DFT results

Task: estimate the HSE result for RbYS₂ [R-3m, #166].
Answer: computed band gap 3.2 eV
In experiments on RbYS2 (R-3m), the band gap is 4.04 eV (doped, band edge in photoluminescence excitation).

Task: estimate the GGA-PBE result for C [Fd-3m] (at 12 GPa).
Answer: bulk modulus 477 GPa
Measurements on C (diamond, Fd-3m) at ambient pressure find a bulk modulus of 443 GPa (polycrystal, CVD diamond).